First-principles data

1. CaMg4Sn2 (P42/mnm): r²SCAN modulus of elasticity in shear 23 GPa, Young's modulus E 59 GPa
2. AgGaPd4 (C2/m): r²SCAN modulus of elasticity in shear 40 GPa, Young's modulus E 111 GPa
3. Pb15S48W (P1): r²SCAN+rVV10 modulus of elasticity in shear 9 GPa, Young's modulus E 23 GPa
4. La3S6Sb (P21): r²SCAN+rVV10 modulus of elasticity in shear 21 GPa, Young's modulus E 55 GPa
5. BIrPt2Th (P4mm): r²SCAN modulus of elasticity in shear 72 GPa, Young's modulus E 194 GPa
6. Hf5BSb3 (P63/mcm): r²SCAN modulus of elasticity in shear 80 GPa, Young's modulus E 200 GPa
7. Sb2Te4Zn (R-3m): r²SCAN+D4 modulus of elasticity in shear 8 GPa, Young's modulus E 23 GPa
8. Gd3MoO7 (P212121): r²SCAN+U modulus of elasticity in shear 69 GPa, Young's modulus E 175 GPa
9. Sr2AlGe3 (Pnma): r²SCAN+rVV10 modulus of elasticity in shear 33 GPa, Young's modulus E 82 GPa
10. ZrNiSn (P63mc): r²SCAN modulus of elasticity in shear 73 GPa, Young's modulus E 182 GPa; vs observed: ZrNiSn (half-Heusler, F-43m): shear modulus = 75.1 GPa (isotropic polycrystal, printed as c44, RUS), Young's modulus = 187.7 GPa (polycrystal, hot-pressed, RUS)
11. VFe4Co (P4/mmm): r²SCAN modulus of elasticity in shear 95 GPa, Young's modulus E 240 GPa
12. GdGaO3 (Pnma): r²SCAN+rVV10 modulus of elasticity in shear 92 GPa, Young's modulus E 241 GPa
13. Ca2F6Mn (I4/mmm): r²SCAN+U modulus of elasticity in shear 27 GPa, Young's modulus E 74 GPa
14. CoRu3Si4Sr2 (P-4m2): r²SCAN modulus of elasticity in shear 67 GPa, Young's modulus E 159 GPa
15. La4S22Y11 (C2/m): r²SCAN+rVV10 modulus of elasticity in shear 36 GPa, Young's modulus E 94 GPa
16. GeLaRh (Pnma): GGA-PBEsol modulus of elasticity in shear 55 GPa, Young's modulus E 140 GPa
17. Bi3Sn5Zr10 (P-62m): r²SCAN+rVV10 modulus of elasticity in shear 68 GPa, Young's modulus E 170 GPa
18. S4Sc2Y (C2/m): r²SCAN modulus of elasticity in shear 46 GPa, Young's modulus E 112 GPa
19. C3HfTi5 (C2/m): r²SCAN modulus of elasticity in shear 80 GPa, Young's modulus E 203 GPa
20. MgN2Zr (I41/amd): LDA modulus of elasticity in shear 146 GPa, Young's modulus E 355 GPa
21. Ni3Sn4 (C2/m): GGA-PBEsol modulus of elasticity in shear 55 GPa, Young's modulus E 143 GPa; vs observed: shear modulus = 45 GPa, Young's modulus = 135.3 GPa (nanoindentation)
22. Cd2CuGaS3Se (Cm): r²SCAN modulus of elasticity in shear 23 GPa, Young's modulus E 63 GPa
23. B3Hf2 (Cmcm): r²SCAN modulus of elasticity in shear 214 GPa, Young's modulus E 490 GPa
24. Ho2O7Ti2 (Fd-3m): r²SCAN modulus of elasticity in shear 114 GPa, Young's modulus E 289 GPa